Simulation summary

At the rigid-ion Morse (force field) level, Ba₂O₆SnTi (No. 123) ((110) in-plane biaxial strain of -3%) shows an average volume per atom of 13.0 A^3/atom.

At the r2SCAN+D3(BJ) level, Al₂In₂N₃Sb (No. 156) (at 2 GPa) shows an average volume per atom of 16.0 A^3/atom.

At the revPBE level, As₃B₂Ga (No. 44) shows an average volume per atom of 17.3 A^3/atom.

According to GGA-PBEsol, ErNi₂Si₂ (No. 139) has an average volume per atom of 14.5 A^3/atom. When it is measured, the volume is 14.84 Å³/atom (295 K, diffraction).

At the GGA-PBEsol level, hcp Zn (+2% [0001] uniaxial strain) shows an average volume per atom of 14.5 A^3/atom. Measurements on unstrained Zn (P63/mmc) find a volume of 15.21 Å³/atom (diffraction).

According to rigid-ion Morse (force field), MgO₃Zn₂ (No. 36) (-2% [010] uniaxial strain) has an average volume per atom of 11.7 A^3/atom.

At the GGA-PBE level, Ge₆NbZr₂ (No. 21) shows an average volume per atom of 17.6 A^3/atom.

At the LAK level, CsCl-type CuTi shows an average volume per atom of 14.9 A^3/atom. In experiments on CuTi (P4/mmm), the volume is 14.08 Å³/atom (diffraction).

At the PET-OMat-S (machine-learned potential) level, AgCuAl2 (R3m) shows an average volume per atom of 15.5 A^3/atom.

According to rev-vdW-DF2, Ge₄SSe₃ (No. 6) ((001) in-plane biaxial strain of -1%) has an average volume per atom of 22.6 A^3/atom.

At the GGA-PBE level, GeSb₄Si₂ (No. 11) shows an average volume per atom of 33.6 A^3/atom.

At the GGA-PBEsol level, L12 Ir₃Ta (No. 221) shows an average volume per atom of 14.7 A^3/atom. In the lab, Ir3Ta (Pm-3m) shows a volume of 14.67 Å³/atom (diffraction).

According to r²SCAN, ThCo2Ge2 (P4/nmm) (no spin) has an average volume per atom of 16.3 A^3/atom.

At the GGA-PBE level, rock-salt FLi shows an average volume per atom of 8.4 A^3/atom. Measurements on FLi (Fm-3m) find a volume of 8.17 Å³/atom (diffraction).

At the GGA-PBE level, cubic BaCl₂ (No. 225) (-1.5% [001] uniaxial strain) shows an average volume per atom of 33.1 A^3/atom. In experiments on unstrained BaCl2 (Fm-3m), the volume is 32.95 Å³/atom (diffraction).

According to MACE-MPA-0 (machine-learned potential), WO3 (P-421m) has an average volume per atom of 14.5 A^3/atom. Experiment gives WO3 (P21/c) a volume of 13.22 Å³/atom (diffraction).

At the LDA level, As₃Ga₅P₂ (No. 119) ((001) in-plane biaxial strain of -0.8%) shows an average volume per atom of 20.9 A^3/atom.

According to MACE-MPA-0 (machine-learned potential), CIn₂S (No. 156) ((0001) in-plane biaxial strain of +2%) has an average volume per atom of 21.7 A^3/atom.

At the LDA level, Co2Si (Fm-3m) (no spin) shows an average volume per atom of 11.5 A^3/atom. Measurements on Co2Si (Pnma) find a volume of 10.89 Å³/atom (diffraction).

At the GGA-PBEsol level, Fe₄Ni₅Pt (No. 10) ((100) in-plane biaxial strain of -4.5%) shows an average volume per atom of 10.7 A^3/atom.

At the GGA-PBEsol level, Hf₃N₂ (No. 160) shows an average volume per atom of 13.6 A^3/atom.

At the MEAM (force field) level, CoFe₂Ni₂ (No. 166) shows an average volume per atom of 11.3 A^3/atom.

At the GGA-PBE level, NiPt (No. 166) shows an average volume per atom of 13.6 A^3/atom.

According to LDA, Ni₂PtSi₄Ti (No. 6) (at 10 GPa) has an average volume per atom of 12.5 A^3/atom.